## TiNi3 in Pmmn, No. 59
PET-MAD-S 1.6 (machine-learned potential) results
volume: 11.5 Å3/atom
experiment: TiNi3 (P63/mmc): volume 11.67 Å³/atom (diffraction)

## YTeF in P63/mmc
HSE06 hybrid DFT results
volume: 24.5 Å3/atom

## CsYMnCl6 in P-31c, No. 163
r2SCAN meta-GGA results
largest on-site spin moment: 4.535 μB
relative energy vs. P312 ordering: -0.054 meV per atom

## C6H3I3 in P212121, No. 19, at p = 3 GPa
DSH results
calculated Eg: 4.40 eV

## Ti3GaN2 in P63/mmc, at 2.5 GPa
MACE-MPA-0 (machine-learned potential) results
volume: 11.8 Å3/atom

## TlI-type stannous sulfide, under biaxial strain of -1% in the (010) plane
evGW@r2SCAN results
calculated Eg: 0.58 eV
experiment: unstrained SnS (orthorhombic, Pnma): band gap 1.08 eV (single crystal, 300 K, indirect, optical absorption)

## Ca6Cd2N in Fm-3m, No. 225, under biaxial strain of +1% in the (111) plane
GGA-PBEsol results
volume: 28.0 Å3/atom

## Zn2GaMg in Pmma, +1% uniaxial strain along [001]
r2SCAN meta-GGA results
longest Mg–X distance (X = first-shell neighbor): 3.108 angstrom
⟨ε⊥⟩: -0.176 %

## CuCrO2 (copper(I) chromite) in P63/mmc, No. 194, ↑↑↓↓ spin order
PBEsol+SOC results
largest on-site spin moment: 2.812 μB
largest single-atom μ_orb (magnitude): 0.030 μB
relative energy (ferromagnetic start = 0): -1.382 meV per Cr atom
experiment: CuCrO2 (R-3m): ordered moment 2.8 μB (for Cr, give or take 0.2, the largest moment of an elliptical helix, at 5 K, by neutron diffraction, on a single crystal)

## ScSb3Se4Te2, sheet, +2% uniaxial strain in its plane, at right angles to a shortest lattice vector
GGA-PBEsol results
calculated Eg: 0.75 eV

## TaMoRh2 in P4/mmm, at 2.5 GPa
r2SCAN meta-GGA results
unit cell dimension a: 2.781 angstrom
unit-cell edge length c: 23.20 angstrom
density: 13.40 g/cm3
avg. NN distance rNN: 2.745 angstrom
shortest Ta–neighbor distance in the first coordination shell: 2.773 angstrom
longest Ta–X distance (X = first-shell neighbor): 2.798 angstrom

## CoNi2Al in P4/mmm, No. 123, with the lattice vectors of CoNi2Ga
HSE06 hybrid DFT results
magnetic moment per atom: 0.58 μB/atom

## Cs2TlCl5 in I4mm, No. 107, +1.5% axial strain in the [110] direction
DFT-LDA results
conduction-band effective mass: 0.47 mₑ

## CsZn4Bi3 in P4/mmm, No. 123
HSE06 hybrid DFT results
remark: doubtful: it includes the strain energy of another functional's geometry
formation enthalpy: -0.11 eV atom⁻¹

## Cs2AgCuBr6 in I4/mmm, +3% biaxial strain in the (001) plane, other dimensions held
r2SCAN meta-GGA results
avg. NN distance rNN: 2.724 angstrom
shortest Cs–neighbor distance in the first coordination shell: 3.879 angstrom
longest Cs–X distance (X = first-shell neighbor): 3.960 angstrom

## Rh2Pt7 in P-31m, No. 162
SevenNet-0 (machine-learned potential) results
formation enthalpy: 0.00 eV atom⁻¹

## TiCl2 (titanium(II) chloride) in Fmm2, No. 42
vdW-DF2 results
volume: 21.5 Å3/atom

## Na2IrF6 (disodium hexafluoroiridate) in P-31m, No. 162, at p = 5 GPa
HSE06 hybrid DFT results
volume: 12.4 Å3/atom

## Mn7Al2 in P-3m1, No. 164
GGA-PBEsol results
remark: doubtful
D(E) averaged from about 0.2 eV below to about 0.2 eV above EF: 1.013 states/eV per atom
spin polarization P close to the Fermi level: 79.29 %
largest on-site spin moment: 2.235 μB

## Sr2Sc2O5 in P4/mmm, No. 123, (100) in-plane biaxial strain of -2.25%, no out-of-plane cell relaxation
mBJ results
calculated Eg: 4.16 eV

## pyrite-type platinic oxide, (111) in-plane biaxial strain of +2.4%, no out-of-plane cell relaxation
AM05 results
calculated Eg: 0.00 eV
experiment: PtO2 (P-3m1): band gap 1.8 eV (nanostructure, quoted from Jin et al.)

## PdPt3In4 in Im-3m, No. 229, +1.5% [110] uniaxial strain, lateral dimensions fixed
HSE06 hybrid DFT results
D(E) averaged from about 0.2 eV below to about 0.2 eV above EF: 0.294 states/eV per atom
strain-induced change in total energy: 2.576 meV per atom
uniaxial stress (tension positive): 2.986 GPa

## Mn6CN2 in P-31m, No. 162, at p = 10 GPa
r2SCAN meta-GGA results
D(E) averaged from about 0.2 eV below to about 0.2 eV above EF: 0.488 states/eV per atom
spin polarization P close to the Fermi level: 4.51 %
largest on-site spin moment: 2.371 μB

## Rh2FeSe6 in C2/m
PET-OMat-S (machine-learned potential) results
formation enthalpy: -0.38 eV atom⁻¹